Simulation summary

We ran rVV10 on urea (CH4N2O) [P-421m] and found that its volume per atom is 8.9 Å³ per atom. When CH4N2O (P-421m) is measured, the volume is 9.44 Å³/atom (diffraction). When Ta4IrCd3 [Pmmm] is calculated with HSE06 hybrid DFT, the volume per atom is 17.8 Å³ per atom. When the tungsten telluride W2Te [C2/m, monoclinic] is calculated with r2SCAN meta-GGA, the ρ_calc is 13.81 g/cm³, the ⟨d_NN⟩ is 2.715 Å, the cell length a is 13.24 Å, the b-axis length is 3.308 Å, the unit cell dimension c is 10.88 Å and the ∠(a, c) of the conventional cell is 91.09 degrees. We ran PET-OMAD-S (machine-learned potential) on In4SiS3 [P2/c] and found that its G_H is 25.04 GPa, its E_Hill is 66.16 GPa, its maximum phonon frequency at Γ (simulation cell) is 286.0 cm-1, its energy per atom referenced to the I4/mmm atomic arrangement is 10.53 meV/atom, its ν_H is 0.321 and its polycrystalline longitudinal elastic wave velocity v_l is 4.103 km s⁻¹. When the Nb-V compound NbV5 [P-3m1, trigonal] (uniaxial [0001] strain of +2%) is calculated with r2SCAN meta-GGA, the cell length a is 4.272 Å, the unit cell dimension c is 5.372 Å, the ρ_calc is 6.798 g/cm³, the ⟨d_NN⟩ is 2.591 Å, the minimum first-shell distance around Nb is 2.640 Å and the longest Nb bond length in the first coordination shell is 2.686 Å. When the tantalum tungsten silicide Ta5WSi8 [Amm2, orthorhombic] is calculated with DFT (PBEsol), the calculated E_g is 0.00 eV. When the Zr-Sc-Pt-Cd compound ZrSc2Pt3Cd3 [Amm2, orthorhombic] is calculated with PET-OMAD-S (machine-learned potential), the frequency of the lowest Γ-point optical mode (negative values denote imaginary frequencies) is 64.31 cm-1. We ran DFT (PBEsol) on the lithium bismuth selenide Li3BiSe4 [Cmmm, orthorhombic] and found that its formation enthalpy is -0.68 eV atom⁻¹.